Computed values

NaCl-type SnSb by DFT-PBE (remark: doubtful) -> density of states within about 0.2 eV of the Fermi energy 0.489 states/eV per atom
W₃MoO₁₂ [No. 123] by SevenNet-0 (machine-learned potential) -> elastic constant C44 58.31 GPa, polycrystalline Poisson's ratio ν (Hill average) 0.279, polycrystalline longitudinal elastic wave velocity vl 7.776 km/s, transverse wave speed cT in a polycrystalline solid 4.304 km/s, ΘD (elastic) 587.1 K
CaCl2 [Fm-3m] by SCAN -> average volume per atom 25 Å^3/atom; vs lab value: CaCl2 (Pnnm): volume = 28.09 Å³/atom (diffraction)
Y₂O₂Te [No. 139], +1% biaxial strain parallel to (001) by DFT-PBEsol -> strain perpendicular to the (001) plane -0.658 %
Ge₂SiC [No. 156], at a pressure of 4 GPa by DFT (r2SCAN) -> a-axis lattice constant 3.647 Å, c-axis length 11.87 Å, density 4.501 g/cc, mean NN distance 2.108 Å, shortest Ge–X distance (X in the first shell) 1.943 Å, longest Ge bond length in the first coordination shell 2.390 Å
Al₆PAs₃Sb₂ [No. 25], uniaxially strained by -1.2% along [010] by HSE06@PBE -> theoretical energy band gap 1.4 eV
FePtPdNi [No. 47], at a pressure of 4 GPa by DFT-PBE -> a-axis lattice constant 3.647 Å, lattice parameter b 3.820 Å, c-axis length 3.843 Å, density 12.90 g/cc, mean NN distance 2.641 Å, shortest Ni–X distance (X in the first shell) 2.641 Å
Laves phase RbBi₂ by WC (remark: doubtful: the k-mesh, or the interpolation on it, may be too coarse) -> density of states within about 0.2 eV of the Fermi energy 0.678 states/eV per atom